We ran PET-OMat-S (machine-learned potential) on CoRu<sub>2</sub>Ni (P4/mmm, #123) and found that its C44 is 178.6 GPa, its Poisson's ratio ν<sub>H</sub> in the Hill approximation is 0.284, its longitudinal sound speed in the polycrystalline material is 6.061 km/s, its shear sound speed (polycrystalline) is 3.330 km/s and its Debye temperature derived from elastic moduli is 479.3 K.
As measured, unstrained S (R-3) has a volume of 23.56 Å³/atom (183 K, diffraction). We ran PET-OMAD-S+D3(BJ) (machine-learned potential) on rhombohedral S (R-3, #148) (+0.75% biaxial strain in the (0001) plane) (remark: doubtful: it relaxed to a cell whose proportions differ from the given one's by over 8%) and found that its mean atomic volume is 20.1 Å^3/atom.
We ran r2SCAN on AgGaSeSO8 (C2/m) (C2/m order with 0% unlike pairs) and found that its mean atomic volume is 12.8 Å^3/atom.
We ran PBEsol on PdNiSi (P4/nmm, #129) (remark: without LO-TO splitting) and found that its highest phonon wavenumber at q = 0 (without LO–TO splitting) is 438 1/cm.
When rhombohedral nickel cobalt tantalum oxide (Ni2CoTaO6) (R3) is calculated with PBEsol, the net magnetization is 0.40 μ_B/atom.
We ran SevenNet-0 (machine-learned potential) on Ru2Ni (C2/m) and found that its lowest ω<sub>opt</sub>(Γ) (< 0 if imaginary) is 66.25 1/cm.
When Co<sub>4</sub>Ga<sub>3</sub>Pb (R-3m, #166) is calculated with PBEsol, the bulk modulus B<sub>0</sub> is 142 GPa.
When cubic samarium palladium boride (SmPd3B) (Pm-3m) is calculated with WC, the density of states within about 0.2 eV of the Fermi energy is 3.676 states/eV per atom, the spin polarisation in the vicinity of the Fermi level is 78.93 % and the largest local spin magnetic moment μ<sub>spin</sub> is 5.508 μB.
When ScPt<sub>2</sub>Cu (P4/mmm, #123) is calculated with vdW-DF3-opt2, the calculated energy band gap is 0.00 eV.
We ran AM05+U+SOC on NpCl<sub>3</sub> (P6<sub>3</sub>/m, #176) and found that its net magnetization is 0.91 μ_B/atom.
We ran vdW-DF2 on CaFeNiSi<sub>2</sub> (F222, #22) (remark: doubtful: it includes the strain energy of another functional's geometry) and found that its E<sub>form</sub> is -0.40 eV/atom.
We ran PBEsol on MnCo<sub>2</sub>Al<sub>3</sub> (P4/mmm, #123) and found that its E<sub>form</sub> is -0.50 eV/atom.
When C8H6Se2 (P21/c) (at 3 GPa) is calculated with HSE06+D3(BJ), the calculated direct gap E<sub>g</sub>,dir is 3.176 eV.
When Mo3Se2S2Te2 (Cm) (at 3 GPa) is calculated with LDA, the calculated energy band gap is 0.48 eV.
We ran PET-OMat-S (machine-learned potential) on Co<sub>2</sub>Cu<sub>4</sub>Al<sub>5</sub>In<sub>3</sub> (C2, #5) and found that its lowest ω<sub>opt</sub>(Γ) (< 0 if imaginary) is 38.18 1/cm.
We ran r2SCAN on SrAuO2 (P4/mmm) (remark: doubtful: two programs disagree under PBEsol) and found that its mean nearest-neighbor separation is 2.264 Å and its ⟨d<sub>NN</sub>⟩ (Au site, 4-fold coordination) is 2.116 Å.
We ran PBEsol+DMFT on MnCo2Al4 (R-3m) and found that its largest lasting magnetic moment of any d shell in the paramagnetic regime is 2.666 μB and its largest instantaneous d-shell magnetic moment is 2.984 μB.
Experimentally, unstrained Zn2SiO4 (Imma) has a volume of 9.90 Å³/atom (diffraction). We ran PET-MAD-S 1.6 (machine-learned potential) on Zn<sub>2</sub>SiO<sub>4</sub>-V (-3.6% biaxial strain in the (100) plane) and found that its mean atomic volume is 9.5 Å^3/atom.
We ran PBEsol+SOC on YbPd<sub>3</sub>B<sub>2</sub> (P6/mmm, #191) and found that its density of states within about 0.2 eV of the Fermi energy is 0.373 states/eV per atom.
When In2Sc3GaN6 (Pm) is calculated with LAK, the effective mass of electrons is 0.28 m0.
We ran PET-OMAD-S (machine-learned potential) on NiTaNb<sub>2</sub>W<sub>4</sub> (C2/m, #12) (-3% biaxial strain in the (001) plane) and found that its mean atomic volume is 15.3 Å^3/atom.
We ran rVV10 on C<sub>8</sub>H<sub>10</sub> (P2<sub>1</sub>/c, #14) (at 1 GPa) and found that its effective mass of electrons is 1.92 m0.
We ran LDA+U on NbVBr<sub>6</sub> (Fm-3m, #225) and found that its mean atomic volume is 33.0 Å^3/atom.
When CdZn<sub>2</sub>STe<sub>2</sub> (C222, #21) is calculated with MS-B86bl (remark: doubtful: the gap is so narrow that the bands may be crossed or inverted), the calculated energy band gap is 0.04 eV.